DFT results

According to r2SCAN+SOC, monoclinic BaIrCu (space group C2/m) has a computed electronic band gap of 0.00 eV.
According to r2SCAN, a neutral vacant cadmium site in cubic Cd₄Al₆O₁₂Te (space group I4̄3m) (46-atom cell) has a highest spin moment of any atom of 0.574 μ_B.
According to LDA, α-Ti (remark: doubtful: the average over energy may be far from the value at the Fermi level itself, and can even change the other way) has an electronic density of states near the Fermi level (within about 0.4 eV) of 1.304 states/eV per atom.
According to sX-LDA, KZn4P3 (space group R-3m) has a computed electronic band gap of 1.00 eV.
According to GAM, the (100) surface of CdZn2Te3 (space group Cmc21) (13.1 Å film) has an ionisation energy of 5.27 eV.
At the r2SCAN level, rhombohedral Pb₄SnS₄Te (space group R3m) shows a V/N of 27.7 Å³/atom.
According to HSE06, the (010) monoclinic HfVO₄ surface (space group P2/c) (5.1 Å film) has a highest spin moment of any atom of 0.790 μ_B.
At the r2SCAN level, titanium replacing tantalum in tetragonal TaAs (space group I4₁md) (1 in 18) shows a computed E_LUMO − E_HOMO of 0.000 eV.
According to HSE06, the (100) tetragonal CeCuOTe surface (space group P4/nmm) (4.0 Å film) (remark: doubtful) has an electron affinity χ of 2.47 eV.
At the BEEF-vdW level, aluminum replacing scandium (site 2 of 3) in triclinic Sc₅SeS₅ (space group P1̄) (1 in 15) shows an electronic density of states near the Fermi level (within about 0.4 eV) of 0.409 states/eV per atom.
At the PET-OMat-S (machine-learned potential) level, cadmium replacing indium in monoclinic Ti₄InN (space group P2₁/m) (1 in 4) shows a ΔE_sub of 0.48 eV.
According to vdW-DF-C09, the (101) tetragonal IrNiSn₄ surface (space group P4/mmm) (3.6 Å film) (remark: doubtful: it includes the strain energy of another functional's geometry) has an E_surf of 1.06 J/m2.
At the rVV10 level, a 2D form of trigonal HfP₂O₆F₂ (space group P3̄m1) (1 layer) shows a cleavage energy of 0.28 J/m2.
At the LDA level, zinc replacing aluminum (site 3 of 4) in trigonal GaAl₂N₂As (space group P3m1) (1 in 16) (remark: doubtful: it includes the strain energy of another functional's geometry) shows a ΔE_sub of 0.98 eV.
According to r2SCAN, the neutral tin self-interstitial in tetragonal La₈Sn₅P (space group I4̄) (28-atom cell) has a largest host-atom relaxation distance of 0.310 Å.
At the PET-OMat-S (machine-learned potential) level, the (101̄0) trigonal Sc₂Rh₃Ga surface (space group P3̄m1) (11.4 Å film) shows an E_surf of 1.74 J/m2.
At the OFR2 level, a 2D form of Na₂PdCl₆ shows a computed maximum bandgap in the neighbourhood of the Fermi energy of 1.932 eV and a computed E_LUMO − E_HOMO of 1.932 eV.
According to HSE06, the (11-20) surface of Pt2NiGe4 (space group R-3m) (5.9 Å film) has an E_vac − E_F of 4.77 eV.
At the MS0 level, the (110) cubic SnAu surface (space group Pm3̄m) (12.3 Å film) (remark: doubtful: it includes the strain energy of another functional's geometry) shows an E_surf of 0.41 J/m2.
According to r2SCAN, PtPd2Al (space group Fmmm) has an electronic density of states near the Fermi level (within about 0.4 eV) of 0.542 states/eV per atom.
At the HSEsol level, neutral interstitial fluorine in tetragonal ordered Si₁.₅Ge₀.₅C (space group P4̄m2) (48-atom cell) shows an electronic density of states near the Fermi level (within about 0.4 eV) of 0.131 states/eV per atom.
At the r2SCAN level, 4H-Ag (space group P63/mmc) (remark: doubtful: the k-mesh, or the interpolation on it, may be too coarse) shows an a-axis lattice constant of 2.889 Å and a lattice constant c of 9.564 Å. As measured, it has a = 2.886, c = 10 Å (diffraction).
At the r2SCAN level, NpFe2Si2 (space group I4/mmm) (remark: doubtful: it relaxed to a cell whose proportions differ from the given one's by over 8%) shows a magnetic moment of 1.79 μB/atom.
According to HSE06, orthorhombic Hf₄Zr₂C₃N₃ (space group Pmm2) has an electronic density of states near the Fermi level (within about 0.4 eV) of 0.208 states/eV per atom.
At the r2SCAN level, the (110) tetragonal MgTaPt₂ surface (space group P4/mmm) (8.1 Å film) shows a ⟨d_NN⟩ of 2.745 Å, a distance between the top and bottom atomic planes of the slab of 6.846 Å and a min. internuclear distance of 2.682 Å.
At the r2SCAN+rVV10 level, P substituting for Te (site 2 of 4) in WMoS2Te2 (space group Pm) (1 in 8) shows a ΔE_sub of 0.50 eV.
According to HSE12, the (0001) surface of hcp Sn (space group P63/mmc) (10.7 Å film) (remark: doubtful: it includes the strain energy of another functional's geometry) has an E_surf of 0.41 J/m2. Experiment gives Sn (I41/amd) a mean surface energy of 0.685 J/m² (in Sn vapour, wire stretching).
At the HSE06 level, NbVF6 (space group Fm-3m) (remark: not the ground state) shows a highest spin moment of any atom of 2.672 μ_B.
According to r2SCAN, neutral antisite silver on the tungsten sublattice in cubic W₃Ag (space group Pm3̄m) (32-atom cell) has an electronic density of states near the Fermi level (within about 0.4 eV) of 0.550 states/eV per atom.
According to AM05, hafnium replacing yttrium in tetragonal Y₂BiO₂ (space group I4/mmm) (1 in 10) has an electronic density of states near the Fermi level (within about 0.4 eV) of 0.130 states/eV per atom.
At the vdW-DF-C09 level, a neutral vacant scandium site in rhombohedral ScZn₂BiO₆ (space group R3) (40-atom cell, from the pure elements) (remark: doubtful: it includes the strain energy of another functional's geometry) shows an E_form of 13.98 eV.
At the LDA level, hexagonal Ru₃Ir (space group P6₃/mmc) (remark: doubtful: it includes the strain energy of another functional's geometry) shows an enthalpy of formation of -0.04 eV atom⁻¹.